First-principles data

C₁₅H₁₀Br₄N₂ (P-1) by r2SCAN+rVV10 -> hole effective mass mh* at 3° to the [1−11] axis 1.6 m0, hole effective mass mh* at 24° to the [11−1] axis 5.5 m0
Zr₂TiNbO (P4/mmm) by r2SCAN -> real part of the relative permittivity at 633 nm -2.6, ε″(633 nm) 23
Li₄MgPt₂Al (P-4m2) by r2SCAN -> size of the Al NMR quadrupolar coupling CQ 0.802 MHz, Al NQR frequency ν_NQR (highest line) 0.241 MHz
BaZr₂Bi₂ (I4/mmm) by r2SCAN+rVV10 -> DOS at EF 0.58 per eV per atom
Y3IrIn (Fmmm) by r2SCAN -> DOS at the Fermi level (SOC included) 0.71 per eV per atom
FeIr₂Ge₄ (C2/m) by r2SCAN -> average volume per atom 17.0 Å^3/atom
Sc6C2PSe3 (C2/m) by r2SCAN -> Im ε_inter at ħω = 3 eV 9.1, Im ε_inter at ħω = 5 eV 10
SrAuCd (Pnma) by r2SCAN -> real part of the relative permittivity at 633 nm -6.9, ε″(633 nm) 16
Ca₂ZnSbP (P2₁/m) by r2SCAN+rVV10 -> avg. Bader charge (Ca) 1.45 e, avg. Bader charge (Zn) 0.16 e, avg. Bader charge (Sb) -1.34 e, avg. Bader charge (P) -1.71 e
C10H12N2O4S (P-1) by r2SCAN+rVV10 -> slope of Eg versus pressure -125 meV/GPa, calculated volumetric deformation potential of the energy gap 1.59 eV, calculated derivative of the smallest direct gap with respect to ln V 1.18 eV, hydrostatic bulk modulus 12.7 GPa
NbFeAl (Imma) by r2SCAN -> Nb 4d orbital occupancy per atom 4.3, occupied Nb 4d band center relative to the Fermi level -1.87 eV, Fe 3d orbital occupancy per atom 6.7, occupied Fe 3d band center relative to the Fermi level -2.51 eV, Al 3p orbital occupancy per atom 2.4, occupied Al 3p band center relative to the Fermi level -3.24 eV
Sc₄GePSe₂ (P2/m) by r2SCAN -> scandium 3d density of states at the Fermi energy per eV per scandium atom 0.42, germanium 4s density of states at the Fermi energy per eV per germanium atom 0.002, germanium 4p density of states at the Fermi energy per eV per germanium atom 0.079, phosphorus 3p density of states at the Fermi energy per eV per phosphorus atom 0.044, selenium 4p density of states at the Fermi energy per eV per selenium atom 0.048
Tm₂Te₄O₁₁ (C2/c) by r2SCAN -> electron mass parallel to the b-axis 2.0 m0, effective mass mn* for electrons 3° away from the c axis 2.0 m0, effective mass of conduction electrons along a direction inclined 3° to the reciprocal lattice vector a* 3.8 m0
Zr5RuRh4 (P4/mmm) by r2SCAN -> DOS at EF 0.84 per eV per atom
Ba2GeSi2 (C2/m) by r2SCAN -> Im ε_inter at ħω = 3 eV 14, Im ε_inter at ħω = 5 eV 7.4
tin(II) selenide (I4/m) by r2SCAN+rVV10 -> electron density-of-states effective mass 1.9 m0, conduction band effective density of states Nc at 300 K 6.4e+19 cm⁻³, gap to the next-higher conduction band 0.52 eV, mh 0.53 m0, mdh* 0.81 m0, valence-band effective DOS at 300 K 1.8e+19 cm⁻³; vs measured: SnSe (orthorhombic, distorted NaCl, Pnma): hole mass 0.15 m_e
CaMnTeO6 (P312) by r2SCAN+U -> O 2p orbital occupancy per atom 5.0, occupied O 2p band center relative to the valence band maximum -2.17 eV
NiSbO₂I (P2₁/m) by r2SCAN+U+rVV10 -> hole effective mass along b 0.44 m0, m*h,∥c 2.0 m0
D019 MoCo3 (P63/mmc) by r2SCAN -> average volume per atom 11.5 Å^3/atom; vs measured: volume 11.69 Å³/atom (diffraction)
Mn₂Pd₄InSb (R-3m) by r2SCAN -> μ_Mn 4.22 μB, μ_In -0.03 μB
Sr4PbCl10 (I4/m) by r2SCAN+rVV10 -> mean Bader atomic volume of strontium 18.6 Å3, mean Bader atomic volume of lead 23.3 Å3, mean Bader atomic volume of chlorine 31.2 Å3
NaLa(SeO₃)₂ (P2₁/c) by r2SCAN -> O 2p orbital occupancy per atom 4.8, occupied O 2p band center relative to the valence band maximum -2.46 eV
LuCuW2O8 (P2/c) by r2SCAN -> energy separation between the two highest valence bands 0.18 eV
La₄Ag₃Ga (P4/mmm) by r2SCAN -> absorption cross section per particle volume (C_abs/V) for a small sphere immersed in water, 400 to 700 nm 23 μm²/μm³, absorption cross section per particle volume (C_abs/V) for a small sphere immersed in water, 700 to 1350 nm 5.9 μm²/μm³
MgPd₇As₂ (I4/mmm) by r2SCAN -> principal EFG component Vzz at the Mg site -0.09 ×10²¹ V/m², electric field gradient asymmetry η at the magnesium nucleus 0.00, size of the Mg NMR quadrupolar coupling CQ 0.428 MHz, Mg NQR frequency ν_NQR (highest line) 0.128 MHz, principal EFG component Vzz at the As site -1.81 ×10²¹ V/m², electric field gradient asymmetry η at the arsenic nucleus 0.00
SrAu3In3 (Pmmn) by r2SCAN -> Im ε_inter at ħω = 0.5 eV 74, Im ε_inter at ħω = 0.75 eV 55, Im ε_inter at ħω = 1 eV 55, Im ε_inter at ħω = 1.25 eV 39, Im ε_inter at ħω = 1.5 eV 26, Im ε_inter at ħω = 2 eV 13
Yb3B5O12 (Pmna) by r2SCAN shifted to the HSE06 gap -> real part of the refractive index for E ∥ a at 589 nm 1.82, n (E ∥ b, λ = 589 nm) 1.80, refractive index nc at 589 nm 1.76
Sr₃Gd₄O₉ (R3) by r2SCAN -> shear modulus G 45.2 GPa, Young's modulus (Y) 120 GPa, Poisson's ratio 0.32, density ρ 6.43 g/cm3, hydrostatic bulk modulus 113 GPa, universal elastic anisotropy (AU) 0.48
Au₂InGe (R-3m) by r2SCAN -> real part of the relative permittivity at 633 nm -26, ε″(633 nm) 20
KCdPO4 (Cmcm) by r2SCAN -> electron density-of-states effective mass 0.42 m0, conduction band effective density of states Nc at 300 K 6.9e+18 cm⁻³, gap to the next-higher conduction band 2.86 eV, mh 2.2 m0, mdh* 6.7 m0, valence-band effective DOS at 300 K 4.4e+20 cm⁻³
Pb₃Te₂I₂ (C2/m) by r2SCAN+rVV10 -> energy separation between the two highest valence bands 0.50 eV
La₂In₃Bi₃ (Pmmm) by r2SCAN+rVV10 -> Im ε_inter at ħω = 3 eV 13, Im ε_inter at ħω = 5 eV 6.7